We ran r²SCAN on Hf3TiRh4Sb4 in P-43m and found that its E_f is -1.0 eV per atom.

We ran r²SCAN on ordered In₀.₅Ga₀.₅O in R-3m, no. 166 and found that its a-axis length is 2.990 angstrom, its length of lattice vector c is 19.60 angstrom, its crystal density is 7.109 g/cm^3, its mean NN distance is 2.064 angstrom and its average distance between In and its 2 nearest neighbours is 2.257 angstrom.

We ran r²SCAN on Au2CdPbS2Se2 in Fmm2 and found that its average volume per atom is 27 Å³ per atom.

When Ge₂P₂Te₅ in P-3m1, no. 164 is calculated with r2SCAN+rVV10, the lowest optical phonon frequency at Γ (imaginary shown as negative) is -113.8 cm^-1.

We ran HSE06+BSE on ordered Hf₀.₅Zr₀.₅O₂ in Pmn2₁, no. 31 and found that its refractive index at 589 nm including excitonic effects is 2.420.

We ran WC on intermetallic Ta₃CrRu₄ in Im-3m, no. 229 (on the lattice of V3CrRu4) and found that its total magnetic moment per atom is 0.4 μ_B/atom.

When ordered Mg₀.₅Cd₀.₅SnP₂ in I-4, no. 82 is calculated with PBEsol (remark: doubtful), the static dielectric constant is 13.

When intermetallic Ti₆HfNb₂In₃ in Cmmm, no. 65 (+2.4% biaxial strain in the (001) plane) is calculated with PET-OMat-S (machine-learned potential), the strain energy E_s is 6.044 meV atom⁻¹ and the mean biaxial stress (tension positive) is 2.293 GPa.

We ran r²SCAN on the hafnium indium selenide HfInSe in P4/nmm, no. 129 and found that its resistivity ρ at 300 K is 22 micro-ohm cm.

When AlSrB₂O₆ in R-3, no. 148 is calculated with PBEsol (remark: without LO-TO splitting), the highest optical phonon frequency at Γ is 1223 cm^-1.

We ran HSE06 on the lanthanum manganese zinc nitride La₂MnZnN in P4/mmm, no. 123 and found that its calculated band-gap energy is 0.0 eV.

We ran PBEsol on the cadmium gallium bismuth oxide Cd₂GaBiO₆ in R3, no. 146 (on the lattice of Cd2AlBiO6) and found that its calculated E_g^dir is 0.183 eV.

When the lanthanum yttrium sulfide LaYS₃ in Cmcm, no. 63 is calculated with r²SCAN, the a-axis length is 3.964 angstrom, the cell length b is 12.86 angstrom, the length of lattice vector c is 9.640 angstrom, the crystal density is 4.380 g/cm^3 and the mean NN distance is 2.737 angstrom.

We ran r²SCAN on Mg₄AsPN₆ in Cm, no. 8 and found that its E_f is -0.9 eV per atom.

We ran LDA on Pt₃SeS₃Te₂ in P3m1, no. 156 (-2.4% biaxial strain in the (0001) plane) and found that its calculated band-gap energy is 0.0 eV.

When the scandium gold germanide ScAuGe in P6₃mc, no. 186 (-1% uniaxial strain along [11-20]) is calculated with PBEsol (remark: doubtful), the EPC constant λ is 0.329 and the 300 K electron mean free path is 51.89 nm.

We ran r²SCAN on ZnMg₂C₃N₆ in C2/m, no. 12 (at 4 GPa) (remark: without LO-TO splitting) and found that its highest optical phonon frequency at Γ is 2149 cm^-1.

Experimentally, BaIn2O4 (monoclinic, P21/c) has a band gap of 2.8 eV (powder, diffuse reflectance). We ran HSE06 on the barium indium oxide BaIn₂O₄ in I4₁/amd, no. 141 and found that its calculated band-gap energy is 3.1 eV.

When SnPb₄S₄Se in R-3m, no. 166 is calculated with r²SCAN, the calculated band-gap energy is 0.4 eV.

When TiNb3C2P2 in P3m1 is calculated with PET-MAD-S 1.6 (machine-learned potential), the C44 is 167.0 GPa, the isotropic Poisson ratio (VRH) is 0.238, the polycrystalline longitudinal sound velocity is 7.573 km/s, the polycrystalline transverse sound velocity is 4.439 km/s and the Debye temperature from elastic constants is 617.3 K.

We ran HSE06 on intermetallic Hf₃TaV₂ in P4mm, no. 99 and found that its calculated band-gap energy is 0.0 eV.

When CsSbO₂ in C2/c, no. 15 is calculated with OFR2, the E_f is -1.6 eV per atom.

We ran HSE06 on intermetallic AgCuAl in Cc, no. 9 (remark: doubtful: it includes the strain energy of another functional's geometry) and found that its E_f is -0.1 eV per atom.

We ran PBEsol on V2TaCrNb2C6 in C2 (remark: not the ground state; doubtful: the cell and its end members may not have kept one structure) and found that its alloy formation enthalpy from the Imm2 parent compounds VTaNbC₃ and VCrNbC₃ is 8.669 meV atom⁻¹.

In experiments on SrGa2O4 (phase not stated), the optical gap is 4.7 eV (optical absorption). When the strontium gallium oxide SrGa₂O₄ in P2₁/m, no. 11 is calculated with r2SCAN0, the calculated band-gap energy is 6.2 eV.

We ran PET-OMat-S (machine-learned potential) on ordered Cd₀.₄Hg₀.₄Zn₀.₂Se in Imm2, no. 44 and found that its average volume per atom is 29 Å³ per atom.

We ran B3LYP on the sodium manganese antimonide NaMnSb in P4/nmm, no. 129 (-1.5% uniaxial strain along [100]) and found that its calculated band-gap energy is 2.1 eV.

We ran r²SCAN on Fe2Co in I4/mmm (at 16 GPa) and found that its ΔV/V is -6.785 %.

We ran r²SCAN on Mg2CuGaSe4 in I-42m (+2.4% uniaxial strain along [110]) and found that its static dielectric constant is 9.

When ordered CuAl₀.₅Ga₀.₅O₂ in P-3m1, no. 164 (1 + 1 superlattice) is calculated with r²SCAN (remark: doubtful: two programs disagree under PBEsol), the hole conductivity effective mass (directional harmonic mean) is 4.147 m_0.

We ran r2SCAN+D3(BJ) on SNF in P-421c (at 1 GPa) and found that its average volume per atom is 14 Å³ per atom.

When CsKZn2P2 in P-3m1 is calculated with PET-OMat-S (machine-learned potential), the E_f is -0.4 eV per atom.